Crystal & Space group & System & experiment & Theory & Remark & Result \\
\hline
Zr2AgH2 & I4/mmm & - & - & r2SCAN & - & calculated band gap 0.00 eV \\
NiHg & Pm-3m & compare: mixture & - & LDA against the same mixture & - & LDA energy relative to the mixture of competing phases 124 meV atom⁻¹ \\
Na2Mg(CO3)2 & R-3 & - & - & r2SCAN & - & heat of formation -2.04 eV/atom \\
cubic K2SiF6 & Fm-3m & - & - & r2SCAN+rVV10 & - & total (electronic + ionic) dielectric constant 4.6 \\
LiBeAs & P4/nmm & - & density 3.41 g/cm³ (ZrSiS type, single crystal) & r2SCAN & - & ρ_calc 3.47 g/cm3; decomposition energy (negative if stable) -122 meV atom⁻¹; cohesion energy 3.33 eV/atom \\
α-TiNBr & Pmmn & - & - & r2SCAN+D4, averaged at 300 K & - & average hole effective mass 0.40 mₑ \\
AgMg2InS4 & Pmn2_1 & temperature: 300, bands: hse06, carriers: holes, doping: 19 & - & strained cells' levels (r2SCAN, without spin-orbit coupling) & - & deformation potential E_def of the valence band 1.5 eV \\
lithium zinc phosphide (LiZnP) & P4/nmm & - & - & HSE06 & - & calculated smallest valence-to-conduction band separation at the same k-point 2.06 eV \\
Cs2SnF6 & P-3m1 & - & - & HSE06 & - & calculated smallest valence-to-conduction band separation at the same k-point 8.13 eV \\
FeBi2 & I4/mcm & spin polarisation off & - & r2SCAN & - & calculated band gap 0.00 eV \\
SrPtIn3 & I4mm & - & - & r2SCAN & - & G 20 GPa; Young's modulus 54 GPa \\
NaZnSb & P63mc & - & - & r2SCAN & - & lattice contribution to the thermal conductivity at 300 K, maximized over direction (Boltzmann equation, r2SCAN functional) 2.10 W/m-K; thermal-conductivity-weighted median phonon mean free path at 300 K from r2SCAN BTE calculations 10.3 nm; direction-averaged phonon thermal conductivity of the isotopically pure crystal at 300 K from the Boltzmann transport equation with r2SCAN 2.10 W/m-K \\
cubic potassium hexafluoroaluminate & - & - & - & r2SCAN & without LO-TO splitting & highest Γ-point phonon frequency 597 cm^-1 \\
ThAs & Fm-3m & - & volume 26.62 Å³/atom (diffraction) & PBEsol, at 300 K with vibrations & - & V(300 K) from PBEsol including phonons 26.43 Å3/atom \\
Ni3Sn-type La3Al & P6_3/mmc & - & - & r2SCAN & - & net transport spin polarization along the majority-spin direction 0.0 % \\
Mg2Zn3SeS4 & I-4m2 & - & - & r2SCAN & - & K0 68 GPa \\